First-principles data

formula & space group & theory & atomic volume [Å3/atom] & expt. \\
\hline
skutterudite PrRu₄P₁₂ & - & r2SCAN0 & 15 & - \\
NiCO3 & R-3c & PBE & 9 & volume = 9.05 Å³/atom (diffraction) \\
cubic CsPbCl₃ & Pm3̄m, No. 221 & revPBE & 40 & volume = 35.22 Å³/atom (diffraction) \\
chalcopyrite CuAlS2 & I-42d & PBE & 19 & volume = 18.38 Å³/atom (diffraction) \\
NiWO4 & P2/c & PBE+D3 & 11 & volume = 10.65 Å³/atom (diffraction) \\
Ba3 Mg1 Nb2 O9 & P3̄m1, No. 164 & BLYP & 14 & volume = 13.65 Å³/atom (diffraction) \\
Br1 Cs1 I2 Pb1 & Pnma, No. 62 & LAK & 47 & Br1 Cs1 I2 Pb1 (P21/m): volume = 48.16 Å³/atom (295 K, diffraction) \\
barite (BaSO₄) & - & r2SCAN0 & 14 & volume = 14.46 Å³/atom (diffraction) \\
MgB4 & Pnma & MACE-MPA-0 (a learned potential that was trained on PBE), at its own relaxed structure and not DFT's & 9 & volume = 9.04 Å³/atom (diffraction) \\
fluorite-type CoSi2 & Fm-3m & RPBE & 13 & volume = 12.87 Å³/atom (diffraction) \\
monoclinic ZnAs₂ & - & PBEsol & 23 & volume = 23.29 Å³/atom (diffraction) \\
rock-salt SrTe & - & PBE0 & 38 & - \\
Rh3 Th7 & P6₃mc, No. 186 & HSE06 & 27 & volume = 27.40 Å³/atom (diffraction) \\
monoclinic BiMnO₃ & C2/c, No. 15 & r2SCAN+rVV10 & 12 & - \\
calcite-type VBO3 & R-3c & B3LYP & 9 & volume = 8.64 Å³/atom (diffraction) \\
B2 Bi4 O9 & P2₁/c, No. 14 & HSE06 & 14 & volume = 13.55 Å³/atom (diffraction) \\